Calculated properties

ordered Sn0.5Ge0.5O in Cmc21 by TASK -> calculated smallest direct gap 3.170 eV
Hf2PbSrO6 in P4/mmm by r2SCAN meta-GGA -> density 8.848 g/cm³, mean distance to the nearest neighbour 2.229 Å, lattice constant a 4.124 Å, lattice constant c 8.252 Å, mean distance from the Hf site to its 6 nearest neighbours 2.063 Å
ordered Hf0.25Zr0.25Ti0.5O2 in P422, ε = -4.5% along [110], all other strain components zero by DFT (PBEsol) (remark: doubtful) -> hole mass (harmonic mean over directions) 1.866 m_e
2H-CuInO2 in P63/mmc, -3.6% biaxial strain in the (0001) plane, other dimensions held by PBE0 -> calculated band gap 2.72 eV
WHfN2 in P-6m2, at 8 GPa by SevenNet-0 (machine-learned potential) -> volume 10.1 Å³ per atom
PtCu in P4/mmm, at 1.5 GPa by DFT (PBE) -> change in volume -0.775 %
AlN, under uniaxial strain of +3.6% in the [11-20] direction by DFT (PBE) -> mean transverse strain -0.921 %
TiZrHfN3 in P-3m1, 0% unlike-species pairs, P-3m1 ordering by r2SCAN meta-GGA -> density of states within about 0.4 eV of the Fermi level 0.325 states/eV per atom
SnPbBr2I2 in Pm by DFT-LDA (remark: doubtful: it includes the strain energy of another functional's geometry) -> formation energy -0.97 eV per atom
rhombohedral NbNaO3 in R3c by DFT (PBEsol) -> lattice constant a 5.484 Å, lattice constant c 13.70 Å, density 4.576 g/cm³, mean distance to the nearest neighbour 1.995 Å, shortest distance from Na to its first shell of neighbours 2.404 Å, longest distance from Na to its first shell of neighbours 2.538 Å [experiment: a = 5.486, c = 13.73 Å (84 K, diffraction); NbNaO3 (lueshite, Pbcm): density 4.44 g/cm³]
Ti2BiNaO6 in P4mm by optB88-vdW (remark: doubtful) -> mean electron effective mass 0.81 electron masses
LiRh2Si2 in P4/mbm by MACE-MPA-0 (machine-learned potential) -> volume 13.6 Å³ per atom
Ca2SbH in P-6m2, at 6 GPa by PET-MAD-S 1.6 (machine-learned potential) -> volume 29.2 Å³ per atom
ordered PbHf0.5Zr0.5O3 in P4/mmm by r2SCAN meta-GGA (remark: doubtful) -> mean electron effective mass 0.29 electron masses
Ti2NBr in P-6m2, (0001) in-plane biaxial strain of +1% by DFT (PBEsol) -> lattice constant a 3.096 Å, lattice constant c 6.439 Å, density 5.892 g/cm³, mean distance to the nearest neighbour 2.304 Å, shortest distance from Br to its first shell of neighbours 2.652 Å, longest distance from Br to its first shell of neighbours 2.652 Å
SnSe, 2D form, constrained to the GeSe lattice by MS2 -> ionization potential 4.25 eV
Al6GaN7 in R3m, (0001) in-plane biaxial strain of -1.5% by DFT (PBEsol) -> hole mass (harmonic mean over directions) 0.711 m_e, energy relative to the unstrained cell 7.616 meV/atom, mean in-plane stress, positive in tension -7.701 GPa
SnTi2MnO6 in R3 by DFT (PBEsol) -> formation energy -2.38 eV per atom
GaCuO2 in Cmc21, (010) in-plane biaxial strain of +4.5% by rev-vdW-DF2 -> density of states within about 0.2 eV of the Fermi level 0.365 states/eV per atom, energy relative to the unstrained cell 5.857 meV/atom, mean in-plane stress, positive in tension 0.626 GPa
α-MnTe by DFT (PBEsol) -> mean Fermi velocity 2.890 10⁵ m/s, largest spin moment on one atom 3.929 μB [experiment: ordered moment 5 μB (NiAs type, for Mn)]
Ta2Re2S5Se3 in Pm by PBE+D3(BJ) -> volume 18.6 Å³ per atom
VTiW2O8 in Pmmm, ε_biax = +3% in the (001) plane, all other strains zero by DFT (PBE) (remark: doubtful) -> mean distance to the nearest neighbour 2.016 Å, shortest distance from Ti to its first shell of neighbours 2.030 Å, longest distance from Ti to its first shell of neighbours 2.036 Å
ordered Na0.5Li0.5Sn2O3 in P-3m1 by r2SCAN meta-GGA -> density of states within about 0.4 eV of the Fermi level 0.232 states/eV per atom
FeNi in Pm-3m, at 2.5 GPa by DFT (PBE) -> volume 11.5 Å³ per atom [experiment: FeNi (P4/mmm) at ambient pressure: volume 11.49 Å³/atom (diffraction)]
ordered LiTa0.5Nb0.5O3 in C2, under uniaxial strain of +2% in the [001] direction by DFT (PBEsol) -> calculated smallest direct gap 3.958 eV
Li2I3 in R-3c, at 2 GPa by DFT (PBEsol) -> lattice constant a 7.165 Å, lattice constant c 17.86 Å, density 4.951 g/cm³, mean distance to the nearest neighbour 2.766 Å, shortest distance from Li to its first shell of neighbours 2.766 Å, longest distance from Li to its first shell of neighbours 3.154 Å
ZnO, under uniaxial strain of +1% in the [0001] direction by PET-OMAD-S (machine-learned potential) -> energy relative to the unstrained cell 0.473 meV/atom, uniaxial stress, positive in tension 1.346 GPa
NbV2TiO8 in Pm by PET-OMat-S (machine-learned potential) (remark: doubtful: it relaxed to a cell whose proportions differ from the given one's by over 8%) -> shear modulus (Hill average) 25.67 GPa, Young's modulus (Hill average) 70.82 GPa, Poisson's ratio (Hill average) 0.379, longitudinal speed of sound in a polycrystal 6.791 km/s, transverse speed of sound in a polycrystal 2.994 km/s, elastic Debye temperature 384.6 K
ordered GaSe0.75S0.25 in P3m1 by PBE+D3(BJ) -> volume 23.7 Å³ per atom
Si5C3Ge2 in Imm2, at 6 GPa by PET-MAD-S 1.6 (machine-learned potential) -> volume 13.9 Å³ per atom
Al5Sb3Bi2 in R3m by DFT (PBE) -> volume 31.4 Å³ per atom
SnZrNbO6 in P3m1 by MACE-MPA-0 (machine-learned potential) -> volume 11.6 Å³ per atom